Simulation summary

Compound; Space group; Theory; Result; measured
Ti3Ru3GeSi2; No. 189; r²SCAN; volume 15 Å³ per atom; -
tetradymite Bi2STe2; -; HSE; theoretical band gap 0.8 eV; band gap = 0.22 eV (polycrystal, from the Seebeck coefficient against temperature)